{"compound": "FeCoPCl", "space_group": "Pmm2", "method": "r2SCAN+rVV10", "formation enthalpy [eV per atom]": 0.0}
{"compound": "Pd2As", "space_group": "Cmc21", "lab value": "volume 14.98 Å³/atom (diffraction)", "method": "DFT (r2SCAN)", "volume [A^3/atom]": 16}
{"compound": "AgAu2CuIn2", "space_group": "P3m1", "method": "DFT (r2SCAN)", "electronic density of states near the Fermi level (within about 0.2 eV) [states/eV per atom]": 0.247}
{"compound": "Sc6In2N", "space_group": "Fm-3m", "system": "-1.5% biaxial strain in the (111) plane", "method": "rSCAN", "electronic density of states near the Fermi level (within about 0.2 eV) [states/eV per atom]": 0.964}
{"compound": "LaZn2GaAl", "space_group": "Imm2", "system": "under an applied pressure of 8 GPa", "method": "DFT (r2SCAN)", "unit-cell parameter a [Å]": 4.128, "lattice constant b [Å]": 4.136, "lattice constant c [Å]": 10.57, "mass density [g/cm³]": 6.743, "mean distance to the closest neighbouring atom [Å]": 2.594, "minimum distance from Ga to its nearest neighbors [Å]": 2.422}
{"compound": "pyrite-type MgTe2", "method": "DFT-PBEsol", "directionally averaged hole effective mass (harmonic mean) [m0]": 0.595}
{"compound": "HfSi2O6", "space_group": "C2", "system": "cell parameters taken from TiSi2O6", "method": "DFT (r2SCAN)", "mean distance to the closest neighbouring atom [Å]": 1.650, "mean bond length between the Hf site and its 4 nearest neighbours [Å]": 1.930}
{"compound": "In2Al4As5Sb", "space_group": "P3m1", "system": "+1% biaxial (0001) strain at constant perpendicular cell length", "method": "DFT-PBEsol", "directionally averaged hole effective mass (harmonic mean) [m0]": 0.182, "strain energy [meV per atom]": 2.327, "avg. in-plane stress (+ = tension) [GPa]": 1.448}